Calculated properties

delafossite CoPdO2 in R-3m; vdW-DF3-opt2, Reuss's bound, as under hydrostatic pressure; bulk modulus: 211 GPa [measured: bulk modulus = 224 GPa (3-layer polytype, powder, high-pressure XRD to 10 GPa)]
wolframite-type zinc tungstate; rVV10; bulk modulus: 147 GPa [measured: bulk modulus = 145 GPa (wolframite)]
InVO4 in Cmcm; BLYP; bulk modulus: 75 GPa [measured: bulk modulus = 69 GPa (powder, synchrotron X-ray diffraction in a diamond-anvil cell)]
MgAl2O4 spinel in Fd-3m; vdW-DF2; bulk modulus: 173 GPa [measured: bulk modulus = 196.9 GPa (spinel, single crystal, 298 K, adiabatic)]
tephroite (manganese(II) orthosilicate); PBE0; bulk modulus: 127 GPa [measured: bulk modulus = 128.8 GPa (ultrasonic resonance)]
CoPt3 in Pm-3m; HSEsol; bulk modulus: 252 GPa
rocksalt tin(II) telluride; LDA; bulk modulus: 51 GPa [measured: bulk modulus = 43.5 GPa (cubic, 300 K)]
half-Heusler HfCoSb; r2SCANh; bulk modulus: 159 GPa